Computed values

## C4H8I4Sn [P-42_1c, No. 114], +1% equibiaxial strain in (110)
HSE06+D3 results
computed minimum direct band gap: 4.245 eV

## PbNbO3 [Pm-3m, No. 221]
MACE-MPA-0 (machine-learned potential) results
arithmetic mean of the Voigt and Reuss shear moduli: 46.56 GPa
modulus of elasticity (Hill average): 128.3 GPa
elastic stiffness coefficient c11: 269.1 GPa
elastic stiffness coefficient c12: 129.0 GPa
elastic stiffness coefficient c44: 35.23 GPa
Poisson's ratio from the Hill-averaged bulk and shear moduli: 0.378

## PtPd2Au [P4/mmm, No. 123], (001) biaxial strain, ε_∥ = +3%, ε_⊥ = 0
rMS-RPBEl results
density of states N(E) averaged over approximately E_F ± 0.2 eV: 1.532 states/eV per atom
average Fermi velocity: 2.566 10⁵ m/s
E_strain: 33.00 meV per atom
average in-plane stress (tensile positive): 10.50 GPa

## CoNi2Al [P4/mmm, No. 123], with the lattice vectors of CoNi2Ga
PBEsol+SOC results
magnetic moment per atom: 0.44 Bohr magnetons per atom

## Nd2CuO4 [I4/mmm], at 6 GPa
DFT-PBEsol results
density of states N(E) averaged over approximately E_F ± 0.2 eV: 1.657 states/eV per atom
spin polarisation of the electronic states near the Fermi level: 95.53 %
largest local magnetic moment (spin contribution): 2.699 Bohr magnetons
lab value: Nd2CuO4 (I4/mmm) at ambient pressure: ordered moment 1.3 μB (for Nd, 0.4 K, neutron diffraction)

## C6H4N2Se [P2_1/c, No. 14], P = 3 GPa
rVV10 results
computed minimum direct band gap: 2.906 eV

## Ga3Al3As2Sb4 [P3m1, No. 156], -2.4% equibiaxial strain in (10-10)
DFT-r2SCAN results
mean atomic volume: 26.3 Å3/atom

## CoPdAu2In [P3m1, No. 156], -1% [0001] uniaxial strain
DFT-r2SCAN results
mean atomic volume: 18.2 Å3/atom

## SrMnBi2 [I-4m2, No. 119], P = 3 GPa
N12 results
mean atomic volume: 26.0 Å3/atom
lab value: SrMnBi2 (I4/mmm) at ambient pressure: volume 30.32 Å³/atom (diffraction)

## Hf2Ta3Bi4 [Cm, No. 8]
DFT-r2SCAN results
avg. 1NN shell distance (Bi site): 3.116 Å

## Nb2CoAl4 [Cm, No. 8]
MS-PBEl results
density of states N(E) averaged over approximately E_F ± 0.2 eV: 0.406 states/eV per atom
spin polarisation of the electronic states near the Fermi level: -1.13 %
largest local magnetic moment (spin contribution): 1.418 Bohr magnetons

## Y4AlS3 [I4/mmm, No. 139]
DFT-HSE06 results
computed bandgap: 0.00 eV